DFT results

orthorhombic ordered W1.5Mo3.5Ta [Immm] by AM05 → electronic density of states near the Fermi level (within about 0.4 eV) 0.494 states/eV per atom
rhombohedral ordered Cd0.5Hg0.5Se0.5Te0.5 [R3m], +2% isotropic strain within the (0001) plane by HSE06 → theoretical direct band gap 0.250 eV, strain energy per atom 6.246 meV/atom, average in-plane stress (tensile positive) 1.522 GPa
tetragonal ordered Sr0.5Ca0.5O [I4_1/amd] by PBEsol → conduction-band effective mass 0.53 m_0
cubic Pt (platinum) [Fm-3m], uniaxial strain ε = +1% along [111] by r²SCAN → volume 15.3 Å^3/atom [lab value: unstrained Pt (Fm-3m): volume 15.09 Å³/atom (diffraction)]
rhombohedral MgHfO3 (magnesium hafnate) [R-3] by AM05 → conduction-band effective mass 1.95 m_0
cubic C5Sn3 [P-43m] by r²SCAN (remark: without LO-TO splitting) → maximum zone-center phonon frequency (no LO-TO splitting) 672 cm⁻¹
KO3 [P21] by MACE-MPA-0 (machine-learned potential) (remark: doubtful: it relaxed to a cell whose proportions differ from the given one's by over 8%) → volume 18.4 Å^3/atom [lab value: KO3 (I4/mcm): volume 16.64 Å³/atom (253 K, diffraction)]
orthorhombic MgO4Sn3 [Amm2] by rVV10 → wavenumber of the lowest-lying optical phonon at the Brillouin zone centre (negative if imaginary) 74.12 cm⁻¹
trigonal CdTe6Zn5 [P3m1] by WC (remark: doubtful: it includes the strain energy of another functional's geometry) → formation energy from the elements -0.38 eV atom⁻¹
trigonal HfMoS3Te [P3m1], at 2 GPa by LDA → theoretical band-gap energy 0.00 eV
Ti2ZnPb [P4/mmm] by r2SCAN+rVV10 → volume 17.5 Å^3/atom
tetragonal MoNiTa2 [P4/mmm] by r²SCAN (remark: without LO-TO splitting) → maximum zone-center phonon frequency (no LO-TO splitting) 249 cm⁻¹
monoclinic FeGa2N3Zr6 [C2/m] by MACE-MPA-0 (machine-learned potential) → volume 15.9 Å^3/atom
trigonal IrNi2Ru3 [P3m1] by r²SCAN → bulk modulus 297 GPa
tetragonal B2LiRu2 [P4/mbm] by PBEsol → volume 9.5 Å^3/atom
hcp Au [P63/mmc] by vdW-DF3-opt2 → electronic density of states near the Fermi level (within about 0.2 eV) 0.295 states/eV per atom, average Fermi velocity 13.16 10⁵ m/s
Rb2HfCl4Br2 [I4/m] by LDA (remark: without LO-TO splitting) → maximum zone-center phonon frequency (no LO-TO splitting) 322 cm⁻¹
tetragonal ordered K0.5Na0.5LiTe [P4mm] by PET-MAD-S 1.6 (machine-learned potential) → wavenumber of the lowest-lying optical phonon at the Brillouin zone centre (negative if imaginary) 69.41 cm⁻¹
tetragonal AgCa3In2 [P4/mmm] by r²SCAN → lattice parameter along the a axis 3.750 angstrom, lattice parameter c 11.61 angstrom, density 4.654 g/cm3, average nearest-neighbor distance ⟨dNN⟩ 3.263 angstrom
tetragonal IrMgPtTi [I-4m2] by HSE06 (remark: doubtful: it includes the strain energy of another functional's geometry) → formation energy from the elements -0.96 eV atom⁻¹
monoclinic Ga6SSe5 [Cm] by r2SCAN+D3(BJ) → conduction-band effective mass 0.16 m_0
NbNi6Al [P-6m2] by LDA → formation energy from the elements -0.38 eV atom⁻¹
MoSi2-type AlAu2 by SOGGA → wavenumber of the lowest-lying optical phonon at the Brillouin zone centre (negative if imaginary) 97.49 cm⁻¹
cubic ordered Al0.75In0.25Se [Pm-3m] by optB88-vdW (remark: doubtful) → electronic density of states near the Fermi level (within about 0.2 eV) 0.533 states/eV per atom
orthorhombic C3HfTi2 [Immm] by rMS-RPBEl → volume 11.0 Å^3/atom
orthorhombic AgAsCs2 [Cmcm] by PBEsol+D3(BJ) → volume 32.6 Å^3/atom
GaAlNP [R3m] by PET-OMAD-S (machine-learned potential) → formation energy from the elements -0.47 eV atom⁻¹
trigonal BaBi2Cu2La [P-3m1] by optPBE-vdW → electronic density of states near the Fermi level (within about 0.2 eV) 0.537 states/eV per atom
trigonal Se2SnTe2Zr [P3m1], cell parameters taken from ZrTiSe2Te2 by rSCAN → electronic density of states near the Fermi level (within about 0.2 eV) 0.239 states/eV per atom
tetragonal Ba2SrZn [P4/mmm] by r²SCAN → volume 47.0 Å^3/atom
orthorhombic CuLiMg2O8V2 [Amm2] by PBEsol (remark: doubtful) → harmonic average of the effective mass of holes over crystal directions 3.111 m_0
tetragonal Li2MgSiTe4 [I-42m] by r2SCAN0 → theoretical band-gap energy 3.12 eV